First-principles data

Task: estimate the r²SCAN+U result for Tl3FeF6 in Fm-3m, #225.
Answer: E_f -2.22 eV per atom

Q: What does DD-r²SCANH with spin-orbit coupling give for cadmium mercury tetrathiocyanate in I-4, #82?
A: The lowest direct band-to-band transition energy minus band gap in DD-r2SCANH is 0.16 eV.

Task: estimate the PBEsol result for CaZnGa in P-6m2, #187.
Answer: calculated E_g 0.00 eV

Task: estimate the r²SCAN+rVV10 result for BiTeI in P3m1.
Answer: effective hole mass m_h* along the direction of largest mass 0.89 m0, splitting between the top two valence bands at the VBM 0.76 eV, minimum energy separation to the next conduction band for states near the CBM 0.48 eV, smallest energy separation to the next band among states near the valence band maximum 0.65 eV, largest effective mass of either carrier type along any direction 0.96 m0 and larger of the electron and hole density-of-states effective masses 2.15 m0

Task: estimate the r²SCAN result for Na2Ni3S4 in Fmmm, #69 (remark: without LO-TO splitting).
Answer: highest Γ-point phonon frequency 387 cm⁻¹

Q: What does r²SCAN with independent particles and HSE06's gap, where absorption reaches 1 per μm give for P4S5 in P21/m (gap: HSE06, wavelength: 589, thickness: 500)?
A: The photon energy at which the absorption coefficient reaches 1 μm⁻¹ is 3.35 eV.

Q: What does r²SCAN give for NaHgP in P63/mmc, #194?
A: The D_calc is 6.13 g/cm^3, the signed distance to the hull of all other phases (positive above) is 67 meV per atom, the cohesive energy is 1.93 eV per atom and the DOS at E_F is 0.02 per eV per atom.

Task: estimate the r²SCAN result for TcRh4 in R-3m, #166.
Answer: net magnetic moment μ 0.00 μB/atom

Task: estimate the HSE06 result for LuI2Br in C2, #5.
Answer: calculated smallest direct band-gap energy E_g,dir 4.10 eV

Q: What does r²SCAN+rVV10 give for Si2(OH)3F5 in P1, #1?
A: The calculated smallest direct band-gap energy E_g,dir is 7.18 eV.

Task: estimate the r²SCAN result for NaCa4(BO3)3 in Ama2, #40.
Answer: cell volume per atom 11.4 Å^3/atom
Measurements on it find a volume of 11.50 Å³/atom (295 K, diffraction).

Task: estimate the r²SCAN, of the electrons alone, at long wavelengths result for Ca3Ru(CN)4 in R3m, #160.
Answer: birefringence δ 0.384 and real part of the refractive index 2.273

Task: estimate the r²SCAN+rVV10 result for LiInSiTe4 in I-4, #82.
Answer: E_f -0.45 eV per atom

Task: estimate the PBEsol with the coupling to phonons result for ZrTaC2 in R-3m.
Answer: Sommerfeld coefficient 4.05 mJ/(mol K²)

Task: estimate the PBEsol result for hexagonal molybdenum phosphide.
Answer: electrical resistivity of a square nanowire 8 nm wide at 300 K 16.4 micro-ohm cm

Task: estimate the DD-r²SCANH with spin-orbit coupling result for GaHfF7 in Cmme.
Answer: calculated E_g 11.76 eV